Computed values

Within PW91, Ag3Pt [Pm-3m] (+2.25% biaxial strain in the (001) plane, other dimensions held) is found to have a calculated band gap of 0.00 eV.
anatase TiO2 ([001] axis strained uniaxially by -1%) was studied in PET-OMAD-S (machine-learned potential) (remark: without LO-TO splitting), where its highest zone-center phonon frequency equals 608 cm-1. In experiments on unstrained TiO2 (anatase, I41/amd), the highest zone-centre phonon is 639 cm⁻¹ (powder, Raman).